DFT results

Crystal  Symmetry  Case  Functional  Result  experimental value
ε-dititanium nitride  P4_2/mnm  -  PET-OMat-S (machine-learned potential)  average volume per atom 12.4 Å^3/atom  volume 12.37 Å³/atom (diffraction)
CsCl-type InRh  -  -  PBEsol  crystallographic density Dx 11.15 g/cm^3; mean distance to the closest neighbouring atom 2.762 angstrom; length of lattice vector a 3.189 angstrom; ⟨d⟩ from the In site to its 8 NNs 2.762 angstrom  a = 3.2 Å (CsCl type (B2))
hexagonal VNb3N4  P-6m2  -  PBEsol  crystallographic density Dx 7.908 g/cm^3; mean distance to the closest neighbouring atom 2.166 angstrom; length of lattice vector a 2.890 angstrom; unit-cell parameter c 11.20 angstrom; ⟨d⟩ from the Nb site to its 6 NNs 2.202 angstrom  -
wurtzite zinc sulphide  P6_3mc  at p = 5 GPa  PBE+D3  hole effective mass (harmonic mean over directions) 0.447 m_0  ZnS (P63mc) at ambient pressure: hole mass 0.49 m_e (in the basal plane, top)
cubic Al3BN4  P-43m  -  PBEsol  E_form -1.24 eV/atom  -
rhombohedral ScRh  R-3m  -  rSCAN  average volume per atom 16.6 Å^3/atom  ScRh (Pm-3m): volume 16.45 Å³/atom (diffraction)
cubic calcium fluorosilicate  Fm-3m  -  PET-MAD-S 1.6 (machine-learned potential)  B0 70 GPa  -
TiCoCu2  P4mm  -  r²SCAN  (ρλ)_c 52.21 10⁻¹⁶ Ω m²  -
rhombohedral B2PSb  R3m  +3% [0001] uniaxial strain  PBE0@PBE  calculated band-gap energy 1.37 eV  -
Na4H3F  Pm-3m  -  PBEsol  E_form -0.83 eV/atom  -
low cristobalite (silicon dioxide)  -  -  rigid-ion Morse (force field)  c44 69.63 GPa; Hill-averaged Poisson ratio -0.144; polycrystalline longitudinal elastic wave velocity vl 5.259 km/s; vt (polycrystal) 3.946 km/s; Debye characteristic temperature from elastic data 532.9 K  C44 67.2 GPa (single crystal, Brillouin scattering), Poisson's ratio -0.16 (α-cristobalite, average over directions), Debye temperature 475 K (cristobalite, low-temperature limit); SiO2 (amorphous): transverse speed of sound 3765 m/s (293 K, fused quartz); SiO2 (quartz, P3121): longitudinal speed of sound 5.74 km/s (303 K)
tetragonal RhPtAl2  P4/mmm  -  PBEsol  average volume per atom 13.7 Å^3/atom  -